First-principles data

At the optB88-vdW level, monoclinic NiS6F2 (C2/m) (remark: without LO-TO splitting) shows a highest-frequency Γ mode without LO–TO splitting of 583 cm-1. At the PET-OMAD-S+D3(BJ) (machine-learned potential) level, orthorhombic K2MgTe2 (Ibam) (remark: without LO-TO splitting) shows a highest-frequency Γ mode without LO–TO splitting of 307 cm-1. At the WC level, cubic SrAlF6 (Fm-3m) (remark: without LO-TO splitting) shows a highest-frequency Γ mode without LO–TO splitting of 586 cm-1. At the DFT (r2SCAN) level, cubic Cs2AgRhF6 (Fm-3m) (on the lattice of Cs2KRhF6) (remark: without LO-TO splitting) shows a highest-frequency Γ mode without LO–TO splitting of 472 cm-1. At the DFT (PBEsol) level, Ti3TaZn2 (P-3m1) (remark: without LO-TO splitting) shows a highest-frequency Γ mode without LO–TO splitting of 256 cm-1. According to PBEsol+D3, tetragonal AgIn2AsS2 (I-4m2) (at 4 GPa) (remark: without LO-TO splitting) has a highest-frequency Γ mode without LO–TO splitting of 325 cm-1. At the DFT (r2SCAN) level, trigonal La2Au (P-3m1) (on the lattice of La2Ir) (remark: without LO-TO splitting) shows a highest-frequency Γ mode without LO–TO splitting of 99 cm-1. At the DFT (PBEsol) level, rhombohedral GaAl4As3N2 (R3m) (remark: without LO-TO splitting) shows a highest-frequency Γ mode without LO–TO splitting of 678 cm-1. At the DFT (r2SCAN) level, trigonal LaSc2NC2 (P-3m1) (on the lattice of LaSc2NO2) (remark: without LO-TO splitting) shows a highest-frequency Γ mode without LO–TO splitting of 576 cm-1. At the DFT (PBEsol) level, monoclinic TlAuI2 (C2/m) (+0.5% uniaxial strain along [001]) (remark: without LO-TO splitting) shows a highest-frequency Γ mode without LO–TO splitting of 200 cm-1. At the DFT (PBEsol) level, Cu3Au-type PtNi3 (+1.5% biaxial strain in the (001) plane) (remark: without LO-TO splitting) shows a highest-frequency Γ mode without LO–TO splitting of 262 cm-1. At the DFT (PBEsol) level, orthorhombic Ga5AlSb6 (C222) (remark: without LO-TO splitting) shows a highest-frequency Γ mode without LO–TO splitting of 312 cm-1. According to optB88-vdW, trigonal Al3Co2 (P-3m1) (remark: without LO-TO splitting) has a highest-frequency Γ mode without LO–TO splitting of 375 cm-1. According to AM05, famatinite Cu3SbS4 (I-42m) (+2% uniaxial strain along [100]) (remark: without LO-TO splitting) has a highest-frequency Γ mode without LO–TO splitting of 305 cm-1. Experimentally, Cu3SbS4 (I-42m) has a highest zone-centre phonon of 344 cm⁻¹ (film, Raman). According to DFT (PBEsol), cubic HfAuCu4 (F-43m) (at 8 GPa) (remark: without LO-TO splitting) has a highest-frequency Γ mode without LO–TO splitting of 375 cm-1. At the hybrid DFT (HSE06) level, trigonal Au2TiF6 (P-31m) (remark: doubtful: it relaxed to a cell whose proportions differ from the given one's by over 8%; without LO-TO splitting) shows a highest-frequency Γ mode without LO–TO splitting of 611 cm-1. According to CHGNet 0.3.0 (machine-learned potential), cubic FeTaF6 (Fm-3m) (+2% uniaxial strain along [001], other dimensions held) (remark: without LO-TO splitting) has a highest-frequency Γ mode without LO–TO splitting of 482 cm-1. At the DFT (r2SCAN) level, tetragonal Ti2Co (I4/mcm) (remark: without LO-TO splitting) shows a highest-frequency Γ mode without LO–TO splitting of 295 cm-1. At the DFT (r2SCAN) level, orthorhombic Cu2GeTe3 (Imm2) (-1.5% uniaxial strain along [001]) (remark: without LO-TO splitting) shows a highest-frequency Γ mode without LO–TO splitting of 220 cm-1. According to hybrid DFT (HSE06), monoclinic Cs4AuHCl2 (P2/m) (+1% uniaxial strain along [010]) (remark: without LO-TO splitting) has a highest-frequency Γ mode without LO–TO splitting of 391 cm-1. According to PET-OMat-S (machine-learned potential), SnGeSi4 (I-4m2) (remark: without LO-TO splitting) has a highest-frequency Γ mode without LO–TO splitting of 451 cm-1. At the SOGGA level, tetragonal Y3Rh2Ag (P4/mmm) (remark: without LO-TO splitting) shows a highest-frequency Γ mode without LO–TO splitting of 193 cm-1. At the PET-OMAD-S (machine-learned potential) level, orthorhombic CdZn4Te5 (Imm2) (remark: without LO-TO splitting) shows a highest-frequency Γ mode without LO–TO splitting of 189 cm-1. At the SOGGA level, tetragonal Sn2GeSi (P-4m2) (remark: without LO-TO splitting) shows a highest-frequency Γ mode without LO–TO splitting of 333 cm-1. At the PET-OMat-S (machine-learned potential) level, Ti6AgGe (P-6m2) (remark: without LO-TO splitting) shows a highest-frequency Γ mode without LO–TO splitting of 254 cm-1. At the EAM (force field) level, TaNi2Cu (I-4m2) (remark: without LO-TO splitting) shows a highest-frequency Γ mode without LO–TO splitting of 284 cm-1. At the PET-OMat-S (machine-learned potential) level, tetragonal VRuSi (I4mm) (remark: without LO-TO splitting) shows a highest-frequency Γ mode without LO–TO splitting of 375 cm-1. According to hybrid DFT (HSE06), tetragonal Ta2Sn (I4/mmm) (remark: without LO-TO splitting) has a highest-frequency Γ mode without LO–TO splitting of 200 cm-1. At the hybrid DFT (HSE06) level, BaCaZn2Si2 (P-3m1) (on the lattice of BaCaZn2Ge2) (remark: without LO-TO splitting) shows a highest-frequency Γ mode without LO–TO splitting of 273 cm-1. At the DFT (PBEsol) level, tetragonal MgHf2Ir3 (P4/mmm) (remark: without LO-TO splitting) shows a highest-frequency Γ mode without LO–TO splitting of 326 cm-1. At the hybrid DFT (HSE06) level, tetragonal LuMo5 (P4/mmm) (+0.5% uniaxial strain along [100]) (remark: without LO-TO splitting) shows a highest-frequency Γ mode without LO–TO splitting of 278 cm-1. According to DFT (PBEsol), tetragonal RbNaMgCl4 (I4mm) (remark: without LO-TO splitting) has a highest-frequency Γ mode without LO–TO splitting of 306 cm-1.